{"compound": "CuAlS₂ (copper aluminium disulphide)", "space_group": "No. 186", "method": "DFT (r2SCAN)", "formation energy [eV/atom]": -0.83}
{"compound": "KLi4I5", "space_group": "I-4", "method": "DFT (r2SCAN)", "formation energy [eV/atom]": -1.42}
{"compound": "Ba1 Cl4 Tl2", "space_group": "No. 139", "method": "DFT (PBEsol)", "net magnetic moment [μB/atom]": 0.00}
{"compound": "BeGa2Se4", "space_group": "I-4", "method": "hybrid DFT (HSE06)", "calculated band gap [eV]": 2.70}
{"compound": "RbFeF₄ (rubidium iron tetrafluoride)", "space_group": "No. 123", "method": "DFT (r2SCAN)", "bulk modulus [GPa]": 56}
{"compound": "Eu1 Pd2 Si2", "space_group": "No. 139", "method": "DFT (r2SCAN)", "volume [Å³/atom]": 17.8}
{"compound": "H1 O10 Ru3 Sr2", "space_group": "No. 8", "method": "DFT (r2SCAN)", "formation energy [eV/atom]": -1.68}
{"compound": "Al1 In1 Se3", "space_group": "No. 9", "method": "hybrid DFT (HSE06)", "calculated least direct gap [eV]": 2.18}
{"compound": "Fe1 H4 Sc1", "space_group": "No. 63", "method": "DFT (r2SCAN)", "net magnetic moment [μB/atom]": 0.17}
{"compound": "LiBaBr2Cl", "space_group": "Cmcm", "method": "DFT (r2SCAN)", "formation energy [eV/atom]": -2.32}
{"compound": "As3 Co1 Mn3 Ni2", "space_group": "No. 44", "method": "DFT (r2SCAN)", "formation energy [eV/atom]": -0.36}
{"compound": "Ag1 Cd1 Zr2", "space_group": "No. 225", "method": "DFT (PBE)", "largest atomic moment [μB]": 0.14, "magnetisation [T]": 0.07, "size of the spin polarisation at Fermi level [%]": 34, "lead of parallel spins over the best other order [meV per magnetic atom]": 1}
{"compound": "PtO₂ (platinic oxide)", "space_group": "No. 166", "system": "compare: structure", "method": "DFT (PBEsol)", "volume in PBEsol [Å³ per atom]": 12.74, "formation energy in PBEsol [eV per atom]": -0.536, "experiment": "PtO2 (phase not stated): formation enthalpy -134 kJ/mol (298 K)"}
{"compound": "Au1 Br4 K1", "space_group": "No. 15", "method": "r2SCAN+rVV10", "volume [Å³/atom]": 31.1, "experiment": "Au1 Br4 K1 (P21/c): volume 31.79 Å³/atom (293 K, diffraction)"}
{"compound": "Bi1 Br1 Hg1 O2", "space_group": "No. 15", "method": "r2SCAN+rVV10", "net magnetic moment [μB/atom]": 0.00}
{"compound": "rhombohedral lanthanum iron oxide", "space_group": "No. 167", "method": "r2SCAN+U", "largest atomic moment [μB]": 3.92, "magnetisation [T]": 0.00, "lead of parallel spins over the best other order [meV per magnetic atom]": -252, "experiment": "LaFeO3 (orthoferrite (perovskite), Pnma): saturation magnetisation 0.00829 T (298 K, weak net moment of canted antiferromagnet); LaFeO3 (orthorhombic perovskite, Pnma): ordered moment 4.4 μB (for Fe, neutron diffraction)"}
{"compound": "K6 O7 Si2", "space_group": "No. 148", "method": "DFT (PBEsol)", "formation energy [eV/atom]": -2.21}
{"compound": "VO₂ (vanadium(IV) oxide)", "space_group": "No. 62", "method": "DFT (PBE)", "density [g/cm³]": 3.48, "energy above competing phases [meV/atom]": 162, "cohesive energy [eV/atom]": 6.08, "states at Fermi level [per eV per atom]": 0.34, "experiment": "density 4 g/cm³ (paramontroseite, orthorhombic); VO2 (P21/c): cohesive energy 5.96 eV per atom (heats of formation)"}
{"compound": "Cu2 Li2 Ni1 Zn1", "space_group": "No. 12", "method": "DFT (r2SCAN)", "net magnetic moment [μB/atom]": 0.00}
{"compound": "U3Co3Sb4", "space_group": "I-43d", "method": "DFT (PBE)", "formation energy [eV/atom]": -0.40}
{"compound": "Rb3CoS3", "space_group": "P63/m", "method": "DFT (r2SCAN)", "volume [Å³/atom]": 36.0}
{"compound": "Co1 Lu1 Si3", "space_group": "No. 65", "method": "DFT (r2SCAN)", "formation energy [eV/atom]": -0.59}
{"compound": "Fe1 Mg1 O2", "space_group": "No. 2", "method": "r2SCAN+U", "density [g/cm³]": 4.76, "energy above competing phases [meV/atom]": 15}
{"compound": "LiMnScSe3", "space_group": "P6322", "method": "r2SCAN+rVV10", "formation energy [eV/atom]": -1.49}